First-principles data

Within r²SCAN, Pd3Al2 (I4/mmm) is found to have a G of 53 GPa and a Young's modulus E of 145 GPa.
Within r²SCAN, Zr5Al3 (I4/mcm) is found to have a G of 58 GPa and a Young's modulus E of 147 GPa.
Within r²SCAN, Mg3Ag6Zn (P4mm) is found to have a G of 27 GPa and a Young's modulus E of 72 GPa.
Ta5Ga2C3 (R-3m) was studied in r²SCAN, where its G equals 142 GPa and its Young's modulus E equals 354 GPa.
Within r²SCAN+rVV10, In3PS3 (Cm) is found to have a G of 17.5 GPa and a Young's modulus E of 45.1 GPa.
Within r²SCAN+rVV10, Cd3Se2S (Cc) is found to have a G of 15 GPa and a Young's modulus E of 41 GPa.
TlNiAsO4 (R-3) was studied in r²SCAN, where its G equals 16 GPa and its Young's modulus E equals 43 GPa.
Within r²SCAN+rVV10, SrHfSb2 (R-3m) is found to have a G of 35 GPa and a Young's modulus E of 87 GPa.
Within r²SCAN, Ba3B2S6 (C2/c) is found to have a G of 19 GPa and a Young's modulus E of 47 GPa.
La2Sn2O7 pyrochlore was studied in r²SCAN, where its G equals 86 GPa and its Young's modulus E equals 220 GPa.
CuAl2S4 (Fd-3m) was studied in r²SCAN, where its G equals 35 GPa and its Young's modulus E equals 94 GPa.
CsNaTiO3 (Cmcm) was studied in r²SCAN+rVV10, where its G equals 29 GPa and its Young's modulus E equals 77 GPa.
HfNi12Zn3 (Im-3m) was studied in PBEsol, where its G equals 84 GPa and its Young's modulus E equals 221 GPa.
Within r²SCAN+D4, 4H-GaSe is found to have a G of 19 GPa and a Young's modulus E of 47 GPa.
Zr2Sn3Si (Pmma) was studied in r²SCAN, where its G equals 56 GPa and its Young's modulus E equals 141 GPa.
Hf3N (R-3c) was studied in r²SCAN, where its G equals 88 GPa and its Young's modulus E equals 223 GPa.
Within r²SCAN+rVV10, Y4AsTe3 (Cmmm) is found to have a G of 38 GPa and a Young's modulus E of 97 GPa.
Within PBEsol, B2 ScPt (Pm-3m) is found to have a G of 45 GPa and a Young's modulus E of 122 GPa.
Nb2Cr2C3 (C2/m) was studied in PBEsol, where its G equals 164 GPa and its Young's modulus E equals 406 GPa.
Within r²SCAN, delafossite AgAlO2 (R-3m) is found to have a G of 63 GPa and a Young's modulus E of 169 GPa.
hexagonal TaSi2 was studied in r²SCAN, where its G equals 157 GPa and its Young's modulus E equals 373 GPa. When it is measured, the shear modulus is 151 GPa (295 K, resonant ultrasound spectroscopy) and the Young's modulus is 359 GPa (295 K, resonant ultrasound spectroscopy).
Within r²SCAN, Hf3Cu4Si4 (Immm) is found to have a G of 94 GPa and a Young's modulus E of 236 GPa.
Y2ZnS (Cmcm) was studied in r²SCAN, where its G equals 43 GPa and its Young's modulus E equals 109 GPa.
Within r²SCAN+U, Cu3MgFe2O8 (C2/m) is found to have a G of 69 GPa and a Young's modulus E of 185 GPa.
Within r²SCAN, Hf3TaC4 (R-3m) is found to have a G of 212 GPa and a Young's modulus E of 504 GPa.
Within r²SCAN, Mn3GaVSe8 (R3m) is found to have a G of 20 GPa and a Young's modulus E of 54 GPa.
Within r²SCAN+U, Na4FeO4 (P-1) is found to have a G of 30 GPa and a Young's modulus E of 77 GPa.
Within r²SCAN, Y2IrGa (P21/m) is found to have a G of 21 GPa and a Young's modulus E of 59 GPa.
ZrCu4Si3 (P4/mmm) was studied in r²SCAN, where its G equals 71 GPa and its Young's modulus E equals 184 GPa.
Within r²SCAN, La2CuInSe5 (Pnma) is found to have a G of 31 GPa and a Young's modulus E of 80 GPa.
Within r²SCAN+rVV10, Li2ZnSiS4 (I-4) is found to have a G of 23 GPa and a Young's modulus E of 61 GPa.
ScSnH (P-6m2) was studied in r²SCAN, where its G equals 52 GPa and its Young's modulus E equals 128 GPa.